DFT results

At the PBEsol level, Sr2CuInO3Se (No. 129) (lattice parameters set to Sr2CuInO3S values) (remark: without LO-TO splitting) shows a highest optical phonon frequency at Γ of 657 cm-1.

At the SevenNet-l3i5 (machine-learned potential) level, Ru4Zn2AlGe (No. 123) (remark: without LO-TO splitting) shows a highest optical phonon frequency at Γ of 264 cm-1.

According to r2SCAN, ordered In0.25Ga0.75P0.75Sb0.25 (No. 156) (remark: without LO-TO splitting) has a highest optical phonon frequency at Γ of 367 cm-1.

According to PBEsol, HgRhNiIn (No. 216) (lattice parameters set to MgRhNiIn values) (remark: without LO-TO splitting) has a highest optical phonon frequency at Γ of 206 cm-1.

At the PBEsol level, ordered Mg0.5Cd0.25Zn0.25Se (No. 160) (lattice parameters set to Mg2CdZnS4 values) (remark: without LO-TO splitting) shows a highest optical phonon frequency at Γ of 379 cm-1.

At the r2SCAN+D3(BJ) level, ScCuTe2 (P-421m) (remark: without LO-TO splitting) shows a highest optical phonon frequency at Γ of 246 cm-1.

At the PET-OMAD-S (machine-learned potential) level, CaBi2O6 (P-31m) (remark: without LO-TO splitting) shows a highest optical phonon frequency at Γ of 553 cm-1.

At the rVV10 level, black P (under +1.5% shear between [100] and [001]) (remark: without LO-TO splitting) shows a highest optical phonon frequency at Γ of 453 cm-1. Experiment gives unstrained P (orthorhombic A17 black phosphorus, Cmce) a highest zone-centre phonon of 467 cm⁻¹ (Raman).

At the PBEsol level, ordered Sc0.5Ga0.5N (No. 156) (under uniaxial strain of -4.5% in the [1-100] direction, other dimensions fixed) (remark: without LO-TO splitting) shows a highest optical phonon frequency at Γ of 655 cm-1.

At the PET-OMAD-S+D3(BJ) (machine-learned potential) level, HBr phase III (No. 36) (at 1 GPa) (remark: without LO-TO splitting) shows a highest optical phonon frequency at Γ of 1818 cm-1.

At the MACE-MPA-0 (machine-learned potential) level, NiSnF6 (No. 148) (-3% axial strain in the [0001] direction) (remark: without LO-TO splitting) shows a highest optical phonon frequency at Γ of 601 cm-1.

At the SevenNet-0 (machine-learned potential) level, TiWCN (No. 38) (remark: without LO-TO splitting) shows a highest optical phonon frequency at Γ of 615 cm-1.